Simulation summary

HfSSe in No. 8 | HSE06+D3 | mean interlayer spacing ⟨d⟩ 6.208 Å
FeMn2Pd2Ni3 in No. 10 | DFT-PBEsol (remark: not the ground state) | net spin moment 1.58 μB per atom
ordered Cs2S0.5Se0.5 in No. 166, substitutional N impurity at the S site, 1 in every 4 substituted | DFT (r2SCAN) (remark: doubtful) | maximum local spin moment 0.978 μB
Mn2ZnC in R3m, (11-20) surface, 5.6 Å film | hybrid DFT (HSE06) | DOS near E_F (about ±0.2 eV) 0.282 states/eV per atom | electron spin polarization in an energy window around E_F 15.18 % | maximum local spin moment 3.276 μB
(10-10)-oriented Zn2Al3 surface in No. 164, 9.7 Å slab | hybrid DFT (HSE06) | calculated band gap 0.00 eV
Ni3PdAu2Zn2 in No. 69 | SevenNet-l3i5 (machine-learned potential) (remark: doubtful: the cell and its end members may not have kept one structure) | mixing energy relative to Ni2AuZn and Pd2AuZn in the P4/mmm structure 14.33 meV atom⁻¹
(100)-oriented CrB-type MnB surface, 5.8 Å slab | SOGGA | net spin moment 1.15 μB per atom
ZrS2I2 in No. 12 | rVV10 (remark: doubtful: two programs disagree under rVV10) | directional harmonic mean hole mass ⟨1/m_h*⟩⁻¹ 1.243 m_0
RbCl2F in No. 123 | hybrid DFT (HSE06) | cell volume per atom 27.9 A^3/atom
HfTa3C4 in No. 65, neutral O interstitial, 32-atom supercell, elemental reference states | r2SCAN+D3(BJ)-ATM | E_f 1.72 eV
Ag2CuSnSe4 in No. 82 | DFT (r2SCAN) | cell volume per atom 25.5 A^3/atom
Hg2Zn2S3Se in No. 8, substitutional I impurity at the Se site, 1 in every 4 substituted | hybrid DFT (HSE06) | ΔE_sub 1.37 eV
NaCl-type PuP | BEEF-vdW | cell volume per atom 23.3 A^3/atom [observed: volume = 22.71 Å³/atom (diffraction)]
Zr5Si3 in Fmmm, Al substituting for Si (9-fold site), 1 in 12 | DFT (r2SCAN) | length of lattice vector a 9.947 Å | unit-cell parameter b 9.935 Å | cell length c 12.45 Å | average distance from the impurity site to the 9 nearest atoms 2.781 Å | change in cell volume per atom 0.619 %
SrPb2Ti3O9 in No. 6, substitutional Nb impurity at the Ti site (site 2 of 3), 1 in every 6 substituted | hybrid DFT (HSE06) | calculated largest gap near E_F 3.023 eV | calculated HOMO-LUMO gap 0.000 eV
(110)-oriented Ti3AuAl2 surface in No. 123, 6.0 Å slab | r2SCAN+SOC | specific surface energy 1.80 J/m²
C11b Cr2Al in I4/mmm, Ni substituting for Cr, 1 in 18 | optB88-vdW (remark: doubtful: it includes the strain energy of another functional's geometry) | ΔE_sub -0.35 eV
(010)-oriented SnTiO3 surface in No. 11, 5.6 Å slab | hybrid DFT (HSE06) | calculated band gap 3.63 eV [observed: bulk SnTiO3 (R-3): band gap = 1.82 eV (powder, diffuse reflectance)]
Cu2C3S3 in No. 2, substitutional Ru impurity at the Cu site (site 2 of 3), 12.5% Ru doping | DFT (r2SCAN) | length of lattice vector a 3.957 Å | unit-cell parameter b 7.907 Å | cell length c 8.245 Å | average distance from the impurity site to the 4 nearest atoms 2.270 Å | change in cell volume per atom -0.830 %
(100)-oriented YFeIrSi2 surface in No. 119, 4.0 Å slab | hybrid DFT (HSE06) | calculated band gap 0.00 eV
VPt3S2Se6 in No. 6 | DFT (LDA) | DOS near E_F (about ±0.4 eV) 0.431 states/eV per atom | electron spin polarization in an energy window around E_F 51.79 % | maximum local spin moment 1.494 μB
LiBrF4 in No. 82 | DFT-PBEsol | incompressibility 8 GPa
(001)-oriented Nb2MoGe6 surface in No. 21, 20.1 Å slab | DFT (r2SCAN) | vacuum work function 4.16 eV
(11-20)-oriented Mg2Cd3S4Se surface in No. 160, 4.1 Å slab | DFT (LDA) | electron affinity χ 3.64 eV